First-principles data

Calculations on La3CoBi (I4/mcm) with PBEsol yield a density of states within about 0.2 eV of the Fermi energy of 0.701 states/eV per atom.

With r2SCAN+D4, we obtain for a neutral copper antisite on the arsenic site in monoclinic CuAsO4 (C2/c) (supercell of 36 atoms) a total spin magnetic moment of the cell of 4 μB and a maximum local spin moment of 0.998 μB.

Calculations on the (110) face of orthorhombic K2LiInAs2 (Cmce) (film thickness 9.9 Å) with HSE06 yield an electron affinity χ of 2.50 eV.

With PET-OMat-S (machine-learned potential), we obtain for tetragonal Ti4VPd3 (P4/mmm) an average volume per atom of 15.6 A^3/atom.

Calculations on a zinc-on-thallium substitution in rhombohedral TlTaF6 (R-3) (1/4 substitution) with PBEsol yield a unit cell dimension a of 6.073 Å, a c lattice constant of 16.15 Å, an average distance from the dopant site to its 6 nearest neighbors of 2.603 Å and a per-atom volume change ΔV/V0 of -5.809 %.

With r2SCAN, we obtain for LaYSc2Zn2In2 (P-4m2) a crystal density of 5.869 g cm⁻³, a nearest-neighbor distance averaged over all atoms of 3.112 Å, a unit cell dimension a of 5.100 Å, a c lattice constant of 7.378 Å, an average bond length from Y to its 8 closest atoms of 3.084 Å and an average bond length from La to its 8 closest atoms of 3.213 Å.

With HSE06+D3(BJ), we obtain for a two-dimensional structure of monoclinic ZrTi2Sn2S10 (C2/m) (thickness 1 layer) an electron affinity χ of 5.64 eV.

Calculations on rhombohedral LuH2Br (R-3m) with PET-OMAD-S+D3(BJ) (machine-learned potential) yield an average volume per atom of 13.4 A^3/atom.

With HSE06, we obtain for the (100) surface of RbLiBr2 (P4/nmm) (10.0 Å film) a nearest-neighbor distance averaged over all atoms of 2.733 Å, a geometric slab thickness excluding atomic radii of 8.147 Å and a closest atom–atom distance of 2.436 Å.

With RS-DDH, we obtain for a neutral vacancy on the zinc sublattice (site 1 of 2) in orthorhombic MgZn2Te3 (Cmc2_1) (supercell of 24 atoms) (remark: doubtful: a hybrid seldom loses a moment, so this one has probably kept a false state from its start) a computed maximum bandgap in the neighbourhood of the Fermi energy of 1.946 eV, a computed energy gap between occupied and unoccupied states of 0.000 eV, a total spin magnetic moment of the cell of 0.000 μB and a maximum local spin moment of 0.020 μB.

With SCAN+rVV10, we obtain for hexagonal LaScO3 (lanthanum scandium oxide) (P-6m2) a computed maximum bandgap in the neighbourhood of the Fermi energy of 1.888 eV and a computed energy gap between occupied and unoccupied states of 1.888 eV. In experiments on LaScO3 (Pnma), the band gap is 6.0 eV (onset of optical conductivity).

Calculations on a neutral lanthanum antisite on the zinc site (site 2 of 3) in tetragonal MgLa2Pt3Zn4 (P-4m2) (supercell of 30 atoms) with SOGGA yield a density of states within about 0.4 eV of the Fermi energy of 0.556 states/eV per atom.

Calculations on triclinic Co2Ni5RuGe2Si6 (P1) with MACE-MPA-0 (machine-learned potential) yield an E_f of -0.44 eV/atom.

With r2SCAN+D3(BJ), we obtain for cubic Hf3VN4 (Pm-3m) (remark: not the ground state) a density of states within about 0.4 eV of the Fermi energy of 0.240 states/eV per atom, a spin polarization near EF of 12.09 % and a maximum local spin moment of 1.915 μB.

With r2SCAN, we obtain for a neutral manganese self-interstitial in trigonal Zr6MnSi2 (P31m) (supercell of 27 atoms) a largest host-atom relaxation distance of 1.284 Å.

Calculations on a germanium-on-gallium substitution in tetragonal TaRuRhGa (I-4m2) (1/8 substitution) with PET-OMat-S (machine-learned potential) yield an energy of substitution of 0.52 eV.